DFT results

GaCoMn2 (No. 216) (+2.4% biaxial strain in the (111) plane) was studied in LAK, where its net magnetization equals 2.03 Bohr magnetons per atom. In the lab, unstrained GaCoMn2 (F-43m) shows a saturation moment per atom of 0.5125 μB (polycrystal, 5 K, SQUID VSM magnetisation). PtCrZr2 (No. 65) was studied in vdW-DF2, where its net magnetization equals 0.11 Bohr magnetons per atom. Within HISS, AlB2-type CrB2 (+2.25% shear strain between [1-100] and [11-20]) is found to have a net magnetization of 0.79 Bohr magnetons per atom. ZrFe5O3 (P31m) was studied in PBEsol+SOC, where its net magnetization equals 1.57 Bohr magnetons per atom. Within DFT (LDA), ReCaBr5Cl (No. 1) (remark: not the ground state) is found to have a net magnetization of 0.38 Bohr magnetons per atom. Within vdW-DF2, PtFeO3 (No. 148) (remark: not the ground state) is found to have a net magnetization of 0.00 Bohr magnetons per atom. Within rMS-RPBEl, InNi2Pd (No. 123) is found to have a net magnetization of 0.22 Bohr magnetons per atom. Within PBEsol+SOC, Cu2Pt3Ni3Co4 (No. 139) is found to have a net magnetization of 0.82 Bohr magnetons per atom. CoCaOS (No. 36) (+3% shear strain between [010] and [100]) was studied in DFT-HSE06, where its net magnetization equals 0.00 Bohr magnetons per atom. CeOBr (P4/nmm) was studied in DFT-r2SCAN, where its net magnetization equals 0.33 Bohr magnetons per atom. CoB (No. 187) (on the lattice of RuB) was studied in DFT-r2SCAN, where its net magnetization equals 0.51 Bohr magnetons per atom. Within DFT-r2SCAN, IrRh2Co (No. 119) is found to have a net magnetization of 0.69 Bohr magnetons per atom. MgSmZn (P-62m) was studied in DFT-PBEsol, where its net magnetization equals 2.12 Bohr magnetons per atom. PdCo4Ni (No. 10) was studied in DFT-HSE06, where its net magnetization equals 1.60 Bohr magnetons per atom. Within DFT-r2SCAN, Ni2PtRu3 (No. 156) is found to have a net magnetization of 0.28 Bohr magnetons per atom. CoBa2SbO6 (No. 225) was studied in DFT-r2SCAN (remark: not the ground state), where its net magnetization equals 0.40 Bohr magnetons per atom. Bi2Mn2Ca (No. 164) was studied in DFT-PBEsol (remark: not the ground state), where its net magnetization equals 1.68 Bohr magnetons per atom. Within vdW-DF-cx, L10 PtFe (No. 123) is found to have a net magnetization of 1.62 Bohr magnetons per atom. Experiment gives PtFe (P4/mmm) a net moment of 1.7 μB/atom. L12 Ni3Co (Pm-3m) (+2.4% biaxial strain in the (001) plane) was studied in r2SCAN+rVV10 (remark: doubtful: the cells may be in different spin or electronic states, so their differences needn't come from the stated change), where its net magnetization equals 1.05 Bohr magnetons per atom. In experiments on unstrained Co0.25Ni0.75 (alloy, Fm-3m), the saturation moment per atom is 0.89 μB. Hf6Nb2VIn3 (Cmmm) was studied in PBEsol+SOC, where its net magnetization equals 0.10 Bohr magnetons per atom. Au5Cr (No. 65) was studied in DFT (LDA), where its net magnetization equals 0.00 Bohr magnetons per atom. NiTa (No. 123) (on the lattice of TaPt) was studied in DFT-HSE06, where its net magnetization equals 0.23 Bohr magnetons per atom. Within rVV10, MnTiTe4 (No. 164) (+1.5% shear strain between [11-20] and [0001]) is found to have a net magnetization of 0.46 Bohr magnetons per atom. PtVS3Te (No. 156) was studied in r2SCAN-L, where its net magnetization equals 0.21 Bohr magnetons per atom. Within DFT-HSE06, Pt8Co (No. 139) (at 5 GPa) is found to have a net magnetization of 0.55 Bohr magnetons per atom. Sn2Co2LaB (No. 123) (on the lattice of LaCo2Ga2B) was studied in DFT-PBEsol, where its net magnetization equals 0.19 Bohr magnetons per atom. ZnMnTe2 (No. 115) was studied in LDA+U, where its net magnetization equals 0.00 Bohr magnetons per atom. TiCo2Si (Fm-3m) was studied in DFT-PBEsol, where its net magnetization equals 0.49 Bohr magnetons per atom. When it is measured, the saturation moment per atom is 0.49 μB (L2_1 Heusler, 5 K, SQUID magnetometry). Mn2SiSe4 (Cmmm) was studied in TM, where its net magnetization equals 0.00 Bohr magnetons per atom. Within r2SCAN+rVV10, HfIrPtNi (Pmmm) is found to have a net magnetization of 0.16 Bohr magnetons per atom. Within HISS, GaAu2Mn (No. 225) (+2.4% uniaxial strain along [110]) is found to have a net magnetization of 1.13 Bohr magnetons per atom. MnSe (No. 36) was studied in DFT-PBEsol, where its net magnetization equals 0.00 Bohr magnetons per atom.